Computed values

* gamma′-tetrairon nitride: revTPSS formation energy 0.00 eV/atom [experiment: formation enthalpy = -2.55 kcal/mol (298 K)]
* m-lithium zirconate: rev-vdW-DF2 formation energy -2.90 eV/atom [experiment: formation enthalpy = -1777 kJ/mol (298.15 K, isoperibol solution calorimetry)]